Calculated properties

Formula, Symmetry, System, Method, Volume [Å³ per atom], lab value
rock-salt GeSe, Fm-3m, -, rVV10, 24, GeSe (Pnma): volume = 22.57 Å³/atom (diffraction)
fluorite-type AuAl2, -, -, r²SCAN, 18, volume = 18.00 Å³/atom (diffraction)
AlBN2, P3m1, -, PET-MAD-S 1.6 (machine-learned potential), 8, -
Ag5SnPbO6, P312, -2.25% strain applied along the [11-20] axis, r²SCAN, 15, -
Heusler Co2FeGe, Fm-3m, -, r²SCAN, 12, -
L12 NiPt3, -, -, r²SCAN, 14, -
α′-Ag3In, Pm-3m, -, GGA-PBE, 19, volume = 17.79 Å³/atom (diffraction)
SnGe2SiO8, Pmmm, +1% uniaxial strain along [010], GGA-PBE, 10, -